PaO2 (Fm-3m): calculated and measured properties

Volume. Calculations give 13.32 Å³/atom with r2SCAN+D4, 13.39 Å³/atom with r2SCAN meta-GGA, 13.63 Å³/atom with SevenNet-l3i5 (machine-learned potential), 13.7 Å³/atom with MACE-MPA-0 (machine-learned potential), 13.52 Å³/atom with DFT (PBE), 13.57 Å³/atom with PET-OMat-S (machine-learned potential) and 13.06 Å³/atom with DFT (PBEsol). Measurements give 14.00 Å³/atom (diffraction) and 13.90 Å³/atom (diffraction).

Lattice constant a. Calculations give 5.437 Å with r2SCAN meta-GGA and 5.392 Å with DFT (PBEsol). Measurements give 5.505 Å, 5.51 Å (CaF2 structure), 5.518 Å (diffraction) and 5.507 Å (cubic).

Density. Calculations give 11.14 g/cm³ with DFT (PBEsol), 10.87 g/cm³ with r2SCAN meta-GGA and 10.77 g/cm³ with DFT (PBE). In the lab it is 10.45 g/cm³ (fluorite) and 10.472 g/cm³ (fcc).